When KTlCO3 in C2/c, no. 15 is calculated with r2SCAN, the volume is 16 Å³/atom.
We ran r2SCAN on AgCuZnCl4 in Pc, no. 7 and found that its volume is 24 Å³/atom.
We ran HSE06+D3 on Pb2SnClF5 in P4mm and found that its volume is 17 Å³/atom.
When BaHgO2 in R-3m, no. 166 is calculated with r2SCAN, the volume is 24 Å³/atom. In experiments on BaHgO2 (P6322), the volume is 20.59 Å³/atom (diffraction).
When CaIn in Pm-3m, no. 221 is calculated with r2SCAN, the volume is 28 Å³/atom.
When LaBi2SbO6 in P2/c, no. 13 is calculated with r2SCAN, the volume is 18 Å³/atom.
When FeSnSb in Fmmm, no. 69 is calculated with r2SCAN, the volume is 20 Å³/atom.
We ran r²SCAN+rVV10 on CrUO5(SO4) in P21/c, no. 14 and found that its volume is 16 Å³/atom.
We ran r2SCAN on La2Co8B8H in P-1, no. 2 (spin-unpolarized) and found that its volume is 10 Å³/atom.
When half-Heusler ZrRuSb is calculated with r2SCAN, the volume is 21 Å³/atom.
When Tb3Ni4Cd2 in Immm, no. 71 is calculated with r2SCAN, the volume is 19 Å³/atom.
When TiSnF6 in R-3, no. 148 is calculated with r²SCAN+rVV10, the volume is 15 Å³/atom.